crystal	symmetry	case	method	remark	ionization potential (IP) [eV]	measured
W4S3O5	-	neutral O vacancy (site 3 of 4) in a sheet, 36-atom cell	PBE	doubtful	5.13	-
rutile titanium dioxide (100) surface	-	9.2 Å slab	rSCAN	-	8.15	TiO2 (P42/mnm): ionisation energy 7.36 eV (single crystal, (001) face, photoelectron spectroscopy)
BiAlS₃	P3m1, #156	two-dimensional crystal, 1L	PBE+D3(BJ)	doubtful	5.10	-
Al₂PAs (112̄0) surface	R3m, #160	7.9 Å slab	PBEsol	-	5.57	-
Ga₃AlAs₄ (010) surface	Cm, #8	4.1 Å slab	HSE06@PBE	-	5.73	-
IGZO (InGaZnO₄)	R3m, #160	(112̄0) facet, 6.7 Å slab	r²SCAN	-	6.51	-
AsP (112̄0) surface	R3m, #160	12.7 Å slab	PBE+D3(BJ)	-	4.72	-
CdZn₂Se₃ (112̄0) surface	P3m1, #156	8.1 Å slab	HSE06@PBE	-	6.30	-
M'-YTaO4	P2/c	(010) surface, 10.8 Å film	BLYP	-	7.22	-
CdZnSSe (112̄0) surface	P3m1, #156	8.2 Å slab	PBE	-	5.99	-
sellaite (magnesium fluoride)	-	(100) facet, 4.6 Å slab	HSE06@PBE	-	11.26	-
RbInTe2	-	(101) film, about 8 Å thick, with K for the outermost Rb	HSEsol	-	5.32	-
Al₅P₂As₃ (112̄0) surface	R3m, #160	8.0 Å slab	HSE03	-	5.86	-
sodium sulfide (Na₂S)	-	(111)-oriented film, thickness ~11 Å, Ag replacing the outermost Na atoms	BLYP	-	4.99	-
cubic strontium fluoride (111) surface	Fm3̄m, #225	13.2 Å slab	PBEsol	-	7.75	SrF2 (Fm-3m): ionisation energy 10.96 eV (printed as work function, counted from valence band top)
beta-silicon nitride (0001) surface	-	5.9 Å slab	PBE	-	6.14	-
LaBiI₆	-	neutral vacant bismuth site (VBi) in a sheet, cell size N_atoms = 32	HSE06	-	6.96	-
potassium nitrate phase IV (010) surface	Pnma, #62	5.3 Å slab	LDA	-	6.25	-
SiS2	P21/c	sheet, 2 layers	r²SCAN+rVV10	-	6.79	-
GeSb₂SeTe₃	Cm, #8	two-dimensional crystal, 2-layer slab	r²SCAN+rVV10	doubtful	4.56	-
tungsten disulfide (WS₂)	-	two-dimensional crystal	rev-vdW-DF2	-	5.91	-
In₂GaP₃ (100) surface	I4̄m2, #119	6.1 Å slab	RPBE	-	5.09	-
wurtzite indium arsenide (101̄0) surface	P6₃mc, #186	11.2 Å slab	WC	-	4.86	InAs (F-43m): ionisation energy 5.31 eV (photothreshold)
Ge₄H	-	two-dimensional crystal, F-terminated in place of the outermost H	WC	-	6.89	-